{"formula": "trigonal anhydrous magnesium chloride", "sg": "P3̄m1", "xc": "DFT (PBE)", "net magnetic moment [μB per atom]": 0.0}
{"formula": "monoclinic lithium trifluoroberyllate", "sg": "P2₁/c", "xc": "r2SCAN0", "volume [Å³ per atom]": 9}
{"formula": "orthorhombic argentic fluoride", "sg": "Immm", "xc": "r2SCAN+rVV10", "density [g/cm³]": 5.93, "energy above competing phases [meV/atom]": 49, "cohesive energy [eV/atom]": 2.94, "measured": "AgF2 (Pbca): density = 5.942 g/cm³ (293 K)"}
{"formula": "tetragonal CuNi₄O₅", "sg": "I4/m", "xc": "DFT (r2SCAN)", "volume [Å³ per atom]": 9}
{"formula": "BaSrZrSnO6", "sg": "F-43m", "xc": "G0W0 with the Bethe-Salpeter equation (from r2SCAN)", "remark": "only a floor, since the binding energy is only a ceiling", "computed optical gap by G0W0 and the Bethe-Salpeter equation [eV]": 5.89}
{"formula": "monoclinic Pb₆Te₅I₂", "sg": "C2/m", "xc": "r2SCAN+rVV10", "net magnetic moment [μB per atom]": 0.0}
{"formula": "hexagonal CaZnSn", "sg": "P6₃mc", "xc": "DFT (PBE)", "volume [Å³ per atom]": 24, "measured": "volume = 23.86 Å³/atom (diffraction)"}
{"formula": "Ni4O5", "sg": "I4/m", "xc": "r2SCAN+U", "largest atomic moment [μB]": 1.42, "magnetisation [T]": 0.00, "size of the spin polarisation at Fermi level [%]": 0.0, "lead of parallel spins over the best other order [meV per magnetic atom]": -9}
{"formula": "LiGd2BeAl2", "sg": "C2/m", "xc": "DFT (r2SCAN)", "computed band gap [eV]": 0.0}
{"formula": "Sr2MnAlO5", "sg": "Ima2", "xc": "hybrid DFT (HSE06)", "formation energy [eV per atom]": -2.8}
{"formula": "Zr7As3", "sg": "P63mc", "case": "no spin", "xc": "DFT (PBE)", "formation energy [eV per atom]": -0.8}
{"formula": "rhombohedral Cs₂NaAu₃As₂", "sg": "R3̄m", "xc": "r2SCAN+rVV10", "net magnetic moment [μB per atom]": 0.0}
{"formula": "RbBiFe2O5", "sg": "P2/c", "xc": "r2SCAN+U", "volume [Å³ per atom]": 15}
{"formula": "monoclinic Cs₂CuTaSe₄", "sg": "C2", "xc": "hybrid DFT (HSE06)", "computed band gap [eV]": 2.7}
{"formula": "rhombohedral lutetium oxide chloride", "sg": "R3̄m", "case": "orbitals: Cl Lu O", "xc": "r2SCAN+D4", "exfoliation energy [meV/Å²]": 10.0, "share of Cl s at the top of a free layer's filled states [%]": 0.0, "share of Cl p at the top of a free layer's filled states [%]": 37, "share of Lu s at the top of a free layer's filled states [%]": 0.0, "share of Lu d at the top of a free layer's filled states [%]": 1, "share of Lu f at the top of a free layer's filled states [%]": 8}
{"formula": "hexagonal LaIr₃B₂", "sg": "P6/mmm", "xc": "DFT (r2SCAN)", "formation energy [eV per atom]": -0.7}
{"formula": "InAl3O6", "sg": "P21/m", "xc": "DFT (r2SCAN)", "formation energy [eV per atom]": -2.9}
{"formula": "tetragonal NdIrSi₃", "sg": "I4mm", "xc": "DFT (PBE)", "density [g/cm³]": 7.81, "energy above competing phases [meV/atom]": -47, "states at Fermi level [per eV per atom]": 0.30}
{"formula": "orthorhombic K₂Ag₃Mn₃Te₆", "sg": "Imm2", "xc": "r2SCAN+rVV10", "volume [Å³ per atom]": 31}
{"formula": "monoclinic sodium metathioantimonite", "sg": "P2/c", "xc": "DFT (PBE)", "net magnetic moment [μB per atom]": 0.0}
{"formula": "orthorhombic VW₂CrB₆", "sg": "Amm2", "xc": "DFT (r2SCAN)", "volume [Å³ per atom]": 9}
{"formula": "Fe2O3", "sg": "R-3", "xc": "r2SCAN+U", "net magnetic moment [μB per atom]": 1.0, "measured": "Fe2O3 (γ, Fd-3m): saturation moment per atom = 0.48 μB (per Fe8/3O4 formula unit)"}
{"formula": "cubic Sr₃BeO₄", "sg": "P4̄3m", "xc": "r2SCAN+rVV10", "formation energy [eV per atom]": -2.6}
{"formula": "Li2Ce2Cu8Al7", "sg": "C2/m", "xc": "DFT (PBE)", "density [g/cm³]": 5.54, "energy above competing phases [meV/atom]": 18, "cohesive energy [eV/atom]": 3.69, "states at Fermi level [per eV per atom]": 0.79}
{"formula": "NpFe4P12", "sg": "Im-3", "xc": "DFT (r2SCAN)", "largest atomic moment [μB]": 3.19, "magnetisation [T]": 0.15, "lead of parallel spins over the best other order [meV per magnetic atom]": 20, "measured": "saturation moment per atom = 0.0794 μB (filled skutterudite, single crystal, along [100], 5 K, easy axis, below 1 T)"}
{"formula": "monoclinic CoFe₅O₈", "sg": "C2/m", "xc": "hybrid DFT (HSE06)", "computed band gap [eV]": 0.8}
{"formula": "Mg3B2O2", "sg": "R-3m", "xc": "DFT (PBE)", "bulk modulus [GPa]": 146}
{"formula": "monoclinic La₂MnGaO₆", "sg": "P2₁/c", "xc": "DFT (PBE)", "density [g/cm³]": 6.62, "energy above competing phases [meV/atom]": 39, "cohesive energy [eV/atom]": 5.98}
{"formula": "TiVP", "sg": "Pnma", "xc": "DFT (r2SCAN)", "bulk modulus [GPa]": 197}
{"formula": "monoclinic Cs₃Sc₃Mo₂S₁₀", "sg": "C2/m", "xc": "r2SCAN+rVV10", "density [g/cm³]": 3.81, "energy above competing phases [meV/atom]": 116, "cohesive energy [eV/atom]": 4.77, "states at Fermi level [per eV per atom]": 0.20}
{"formula": "orthorhombic diarsenic trioxide", "sg": "Fdd2", "xc": "r2SCAN+rVV10", "computed least direct gap [eV]": 3.82, "measured": "As2O3 (monoclinic, P21/c): band gap = 4.0 eV"}
{"formula": "CsAsF6", "sg": "F-43m", "xc": "DFT (r2SCAN)", "bulk modulus [GPa]": 7}